As measured, RuPSe (P21/c) has a density of 7.14 g/cm³ (arsenopyrite type, 298 K, X-ray density). RuPSe (P2₁/c) was studied in r²SCAN, where its volumetric mass density equals 7.04 g/cm3, its formation energy with respect to competing phases equals -88 meV per atom and its cohesion energy equals 4.77 eV atom⁻¹. BaCu₂S₄ (P4₂/mnm) was studied in r²SCAN, where its formation energy from the elements equals -0.70 eV atom⁻¹. MgGa₂SiN₄ (Pmn2₁) was studied in PBE, where its bulk modulus B equals 173 GPa. Within r²SCAN, KAuS₂ (Pmmm) (without spin polarization) is found to have a G of 10 GPa and a modulus of elasticity in tension of 27 GPa. Within PBEsol+DMFT at 600 K with a fixed double counting, YMnSi (P4/nmm) (double counting: fixed, kelvin: 600) is found to have a magnetic-ion share of the DMFT DOS at the gap edge where that share is smaller (0 if gapless or if a wide band sets the gap) of 0.0 %. Within HSE06, NaH₂BCO₅ (P1̄) is found to have a theoretical lowest direct bandgap of 7.90 eV. Within HSEsol, CsAlI₄ (Pnma) is found to have a formation energy from the elements of -1.14 eV atom⁻¹. Within r²SCAN, Cr₂ReO₆ (P3̄1m) is found to have a G of 143 GPa and a modulus of elasticity in tension of 362 GPa. Bi4AuTe5S3 (R3m) was studied in r²SCAN (remark: the magnetic order is undecided), where its largest atom-resolved magnetic moment equals 0.24 μB, its magnetization equals 0.03 T, its unsigned degree of spin polarisation at EF equals 70 % and its energy advantage of parallel spin alignment over the best alternative arrangement equals 0.0 meV per magnetic atom. In experiments on LaCrO3 (Pnma), the ordered moment is 2.49 μB (powder, for Cr, neutron diffraction). Within r²SCAN, LaCrO₃ (R3̄c) is found to have a largest atom-resolved magnetic moment of 2.32 μB, a magnetization of 0.00 T and an energy advantage of parallel spin alignment over the best alternative arrangement of -85 meV per magnetic atom. KHI₂ (I4/mcm) was studied in r²SCAN+rVV10, where its formation energy from the elements equals -0.85 eV atom⁻¹. Within PBE, rock-salt ZrS (Fm-3m) is found to have a volumetric mass density of 5.73 g/cm3, a cohesion energy of 6.02 eV atom⁻¹ and a DOS(EF) of 0.69 per eV per atom. Co7Mn2Se8 (R3m) was studied in r²SCAN, where its largest atom-resolved magnetic moment equals 4.33 μB, its magnetization equals 0.10 T, its unsigned degree of spin polarisation at EF equals 100 % and its energy advantage of parallel spin alignment over the best alternative arrangement equals -138.6 meV per magnetic atom. Within r²SCAN, RbUN₂ (Imma) is found to have a volumetric mass density of 7.29 g/cm3, a formation energy with respect to competing phases of 190 meV per atom and a cohesion energy of 4.93 eV atom⁻¹. Within PBE, Os₅ZnB₄ (P3m1) is found to have a net magnetization of 0.00 μB per atom. Within a fit to the RPA's screening (on r²SCAN's bands), Ba₃Hf₂O₇ (I4/mmm) is found to have a range-separation parameter μ of 1.40 Å⁻¹. Within r²SCAN+U, CoPt₂O₆ (P4₂/mnm) is found to have a volumetric mass density of 9.53 g/cm3, a formation energy with respect to competing phases of -1 meV per atom and a DOS(EF) of 0.24 per eV per atom. Experimentally, KAs (P212121) has a volume of 31.13 Å³/atom (293 K, diffraction). Within r²SCAN+rVV10, KAs (P2₁2₁2₁) is found to have an average volume per atom of 30.5 Å^3/atom. CaFeH₄ (Cmcm) was studied in PBEsol (remark: the magnetic order is undecided), where its net magnetization equals 0.05 μB per atom. Within PBEsol, ZrTa6B4C5 (R-3m) is found to have a formation energy from the elements of -0.77 eV atom⁻¹. Ca4Al2Si2O11 (C2) was studied in r²SCAN, where its formation energy from the elements equals -3.29 eV atom⁻¹. GdAlWO₆ (P3̄1c) was studied in r²SCAN+U, where its volumetric mass density equals 7.12 g/cm3 and its formation energy with respect to competing phases equals 26 meV per atom. In the lab, GeO2 (P42/mnm) shows a volume of 9.20 Å³/atom (diffraction). Within HSE06, α-cristobalite GeO₂ is found to have an average volume per atom of 15.6 Å^3/atom. Within r²SCAN, Li2GeIrO6 (Pnn2) is found to have a net magnetization of 0.00 μB per atom.